| crystal | symmetry | case | lab value | theory | remark | result |
|---|---|---|---|---|---|---|
| Hf₃Si₂ | P4/mbm, No. 127 | - | - | r²SCAN | - | volume 17.9 Å³/atom |
| WTeSe | Pm, No. 6 | 2D slab, 1 layer | - | DFT-LDA | doubtful | electron affinity 4.92 eV |
| NbWMo | Cmcm, No. 63 | (001) face, 9.1 Å film | - | GGA-PBE | - | density of states within about 0.2 eV of the Fermi level 0.808 states/eV per atom |
| Zintl phase NaTl | - | - | - | GGA-PBE | - | density of states within about 0.2 eV of the Fermi level 0.335 states/eV per atom; mean Fermi velocity 7.157 10⁵ m/s |
| trigonal LiNbO₃ | - | (11-20) face, 7.8 Å film | bulk LiNbO3 (R3c): band gap 3.97 eV (optical absorption edge) | GGA-PBE | - | computed band gap 3.09 eV |
| AlS | - | point defect Cd_{Al} in a sheet, 1 in 18 | - | r²SCAN | doubtful | ionization energy 6.37 eV |
| cadmoselite (CdSe) | - | (10-10) face, 14.9 Å film | CdSe (P63mc): electron affinity 4.95 eV (approximate value) | PBE+D3(BJ) | - | electron affinity 4.47 eV |
| Ga₅PAs₄ | R3m, No. 160 | (11-20) face, 6.0 Å film | - | PET-MAD-S 1.6 (machine-learned potential) | - | surface energy 0.75 J/m2 |
| α-quartz-type BeF₂ | - | (0001) face, 10.6 Å film | - | GGA-PBE | - | ionization energy 9.62 eV |
| GaTaO₄ | I4₁/amd, No. 141 | (110) face, 9.1 Å film | - | PW91 | - | ionization energy 7.65 eV |
| Cs₂SnPbI₆ | P4/mmm, No. 123 | - | - | HSE06+D3(BJ) | doubtful: it includes the strain energy of another functional's geometry | energy of mixing from CsSnI3 and CsPbI3 in the Pm-3m structure 0.371 meV/atom |
| ScInN₂ | P4/mmm, No. 123 | (110) face, 6.8 Å film | - | HSE | - | computed band gap 0.76 eV |
| Ga₂PAs | C2/m, No. 12 | (001) face, 6.7 Å film | - | HSE06@PBE | - | electron affinity 4.18 eV |
| BiP₂V₃C₆ | - | 2D slab | - | GGA-PBEsol | doubtful: the cell and its end members may not have kept one structure | energy of mixing from BiVC2 and PVC2 as such sheets -80.35 meV/atom |
| Mo | Im-3m | (110) surface, 15.6 Å film | Mo (Im-3m): mean surface energy 1.96 J/m² (at melting point) | MACE-MPA-0 (machine-learned potential) | - | surface energy 2.76 J/m2 |
| Al₄P₃N | P-43m, No. 215 | - | - | GGA-PBE | - | volume 17.8 Å³/atom |